First-principles data

crystal & symmetry & system & method & remark & result & experiment \\
\hline
trirutile VTa$_{2}$O$_{6}$ & - & - & mBEEF & not the ground state & calculated maximum gap around the Fermi energy 0.306 eV; calculated energy of the lowest unoccupied state relative to the highest occupied state 0.306 eV & - \\
KYGeS4 & P2_1, #4 & neutral sulfur vacancy (site 1 of 4), 28-atom cell & optB88-vdW & - & calculated maximum gap around the Fermi energy 2.076 eV; calculated energy of the lowest unoccupied state relative to the highest occupied state 2.076 eV & undoped KYGeS4 (P21): band gap = 3.15 eV \\
wurtzite-stannite Cu$_{2}$MgSiS$_{4}$ & - & Cd on the Cu site, 1-in-8 replacement & hybrid DFT (HSE06) & - & calculated maximum gap around the Fermi energy 2.363 eV; calculated energy of the lowest unoccupied state relative to the highest occupied state 0.000 eV & undoped Cu2MgSiS4 (orthorhombic, Pmn21): band gap = 3.2 eV \\
GaB4P4Sb & I-4 & neutral Sb-on-P antisite, 30-atom cell & hybrid DFT (HSE06) & - & calculated maximum gap around the Fermi energy 1.545 eV; calculated energy of the lowest unoccupied state relative to the highest occupied state 1.545 eV & - \\
Pt3S2Se4 & - & Te substituting for Se (site 1 of 2) in a sheet, 1 in 12 & HSEsol & - & calculated maximum gap around the Fermi energy 1.858 eV; calculated energy of the lowest unoccupied state relative to the highest occupied state 1.858 eV & - \\
Mg$_{2}$SiO$_{4}$ & Fd$\bar{3}$m, #227 & Co on the Mg site, 1-in-16 replacement & DD-RSH-CAM & doubtful & calculated maximum gap around the Fermi energy 4.406 eV & undoped Mg2SiO4 (forsterite, Pnma): band gap = 8.7 eV (300 K, normal-incidence specular reflectance) \\
Zn$_{2}$HgMg$_{2}$Te$_{5}$ & Imm2, #44 & neutral Hg self-interstitial, 30-site supercell & N12 & - & calculated maximum gap around the Fermi energy 0.798 eV; calculated energy of the lowest unoccupied state relative to the highest occupied state 0.798 eV & - \\
Cu$_{5}$LaBa$_{2}$S$_{6}$ & C2/m, #12 & - & DD-r2SCANH+SOC & - & calculated maximum gap around the Fermi energy 1.824 eV; calculated energy of the lowest unoccupied state relative to the highest occupied state 1.824 eV & - \\